Simulation summary

Crystal  Space group  System  Method  Remark  Result  experiment
Ti₂Pd₂SiGe  #26  (4,4) superlattice  mBEEF  doubtful: it includes the strain energy of another functional's geometry  heat of formation -0.86 eV/atom  -
VCoNiSi₃  #160  -  r2SCAN meta-GGA  -  D_calc 5.401 g/cm3; average nearest-neighbor distance 2.316 angstrom; a-axis lattice constant 3.777 angstrom; c 18.88 angstrom; mean bond length at the V site for 10-fold coordination 2.542 angstrom  -
B2AsP  P-4m2  2 + 2 superlattice  DFT (PBEsol)  -  calculated energy band gap 0.81 eV  -
USbSe  #129  -  DFT (PBEsol)  -  heat of formation -0.73 eV/atom  -
lanthanum sulfofluoride  #129  -  HSE06 hybrid DFT  -  a-axis lattice constant 4.036 angstrom; c 6.981 angstrom; D_calc 5.549 g/cm3; average nearest-neighbor distance 2.697 angstrom; mean bond length at the S site for 13-fold coordination 3.204 angstrom  a = 4.042 Å (powder X-ray diffraction), density 5.54 g/cm³ (tetragonal PbFCl type, X-ray density)
LuScH₂Br₄  #187  (1,1) superlattice  DFT-LDA  -  directional harmonic mean hole mass ⟨1/mh*⟩⁻¹ 1.297 mₑ  -
indium metal  #166  -  r2SCAN meta-GGA  -  mean density of states in a window of roughly ±0.4 eV centred on EF 0.393 states/eV per atom  -
BaSrZn2Si2  P4mm  -  DFT-LDA  doubtful: it includes the strain energy of another functional's geometry  heat of formation -0.39 eV/atom  -
ordered Hf₀.₅Zr₀.₅B₂  #191  (1,1) superlattice  DFT (PBEsol)  -  second-order elastic constant C33 462.9 GPa; second-order elastic constant C44 271.1 GPa; Poisson's ratio (Voigt–Reuss–Hill average) 0.132; polycrystalline longitudinal elastic wave velocity vl 8.205 km s⁻¹; speed of sound (shear waves, polycrystal) 5.342 km s⁻¹; ΘD (elastic) 812.0 K  -
Fe2Co4ZnSi  P4/mmm  1 + 1 superlattice  PBEsol+DMFT  -  largest persistent d-electron local moment in the paramagnet 2.534 μB; instantaneous d-shell moment (maximum over sites) 2.738 μB  -
rock-salt burnt lime  #225  -  rMGGAC  -  calculated energy band gap 4.49 eV  band gap 6.9 eV (direct, from optical data)
PtGeSe  #198  -  DFT (PBEsol)  -  cell volume per atom 18.2 Å³/atom  PtGeSe (Pca21): volume 18.24 Å³/atom (diffraction)